Compound & Space group & Case & Functional & Remark & Calculated direct gap E$_{g}$,dir [eV] & measured \\
\hline
InAlSb$_{2}$ & P3m1 & (11-20) face, 8.9 Å thick film & PBE0@PBE & - & 2.497 & - \\
lead bromide & Cmce & two-dimensional (2D) nanosheet, 1 ML & HSE06@PBE & - & 4.030 & bulk PbBr2 (Pnma): band gap 4.1 eV (8 K, two-photon excitation spectroscopy) \\
indium phosphide & - & (110) thin film, around 12 angstroms thick, outermost phosphorus swapped out for nitrogen & LDA & doubtful: the gap is so narrow that the bands may be crossed or inverted & 0.046 & - \\
Ge5Si & Imm2 & (010) surface, 12.1 Å film, hydrogen-capped & LDA & - & 0.990 & - \\
ferroelectric lithium niobate & - & (11-20) face, 5.1 Å thick film & HSE06@PBE & - & 5.498 & bulk LiNbO3 (R3c): smallest direct gap 4.3 eV (single crystal, 298 K, direct transition) \\
BaLaGaO$_{4}$ & I4mm & (100) face, 9.9 Å thick film & PBE0@PBE & - & 4.229 & - \\
Sn$_{3}$Ge$_{3}$SeS$_{2}$Te$_{3}$ & Cm & (010) face, 12.4 Å thick film & PBE & - & 0.781 & - \\
Al$_{2}$GaP$_{2}$As & P3m1 & - & HSE06@PBE & - & 2.534 & - \\
Ba$_{2}$Sn & Pnma & (010) face, 5.5 Å thick film & HSE06 & doubtful: the gap is so narrow that the bands may be crossed or inverted & 0.134 & - \\
SnSi$_{5}$ & Imm2 & (010) face, H-terminated 11.9 Å slab & GLLB-SC & - & 1.081 & - \\
HgZnSSe & P3m1 & - & RPBE & - & 0.228 & - \\
β-gallium(II) sulfide & P6$_{3}$/mmc & two-dimensional (2D) nanosheet, 1 ML & GLLB-SC & - & 4.410 & bulk GaS (P63/mmc): smallest direct gap 2.83 eV (single crystal, 298 K, peak position, possibly excitonic, reflection peak) \\
Cd$_{2}$SSe & P3m1 & (11-20) face, 8.6 Å thick film & PBEsol+D3(BJ) & - & 1.642 & - \\
BiSbI6 & R3 & sheet, 2 layers & HSE06@PBE & - & 2.870 & - \\
ZrSn2S6 & C2/m & sheet, 2 layers & HSE06@PBE & - & 2.308 & - \\
cubic cadmium selenide & F-43m & (110) face, 8.6 Å thick film & PBE+D4 & - & 1.379 & bulk CdSe (zincblende, F-43m): band gap 1.7 eV (300 K) \\
Ca4P2O & I4/mmm & - & PBEsol0 & - & 2.955 & - \\
SnSi$_{2}$CGe$_{2}$ & P3m1 & (11-20) face, 7.5 Å thick film & PBE & doubtful: the gap is so narrow that the bands may be crossed or inverted & 0.102 & - \\
NaLaCd$_{4}$P$_{4}$ & P2/m & (100) face, 21.0 Å thick film & PBE & - & 0.946 & - \\
rutile titanium dioxide & P4$_{2}$/mnm & - & HSE06 & - & 3.392 & smallest direct gap 3.2 eV (rutile) \\
2H-tungsten disulfide & - & - & HSE06@PBE & - & 2.320 & smallest direct gap 1.97 eV (roughly, as the A exciton's energy, at an unstated temperature, by spectroscopic ellipsometry, on exfoliated multilayer flakes) \\
antimony selenide & Pnma & two-dimensional (2D) nanosheet, 1 ML & GLLB-SC & - & 1.571 & bulk Sb2Se3 (Pnma): smallest direct gap 1.22 eV \\
orthorhombic tridymite (silica) & C222$_{1}$ & (110) face, 4.4 Å thick film & r²SCAN & - & 6.435 & bulk SiO2 (P42/mnm): optical gap 8.75 eV (single crystal, 290 K, optical absorption threshold) \\
BiSbTe$_{3}$ & R3m & two-dimensional (2D) nanosheet, 1 ML & r2SCAN+rVV10 & - & 1.188 & - \\
ZnSnPAs & Cc & - & HSE03 & - & 0.810 & - \\
Ga2AlAs2Sb & Cm & (010) surface, 8.4 Å film & PBEsol+D3 & - & 1.123 & - \\
Ga3Al3As3Bi2Sb & Cm & (010) surface, 6.4 Å film & PBE & - & 0.311 & - \\
indium antimonide & - & (110) face, 9.4 Å thick film & r²SCAN & - & 0.987 & bulk InSb (cubic, F-43m): band gap 0.18 eV (300 K) \\
GeSiO$_{4}$ & P-42$_{1}$m & (100) face, 8.6 Å thick film & HSEsol & - & 4.876 & - \\
InGaN$_{2}$ & I-42d & - & PBE0@PBE & - & 1.860 & In0.5Ga0.5N (alloy, wurtzite, P63mc): band gap 1.75 eV (film, 295 K, optical absorption) \\
Cd$_{2}$SeTe & P3m1 & - & HSE06@PBE & - & 0.966 & - \\
scandium oxide & - & (0001) thin film, slab thickness of about 7 Å & LDA & - & 4.908 & - \\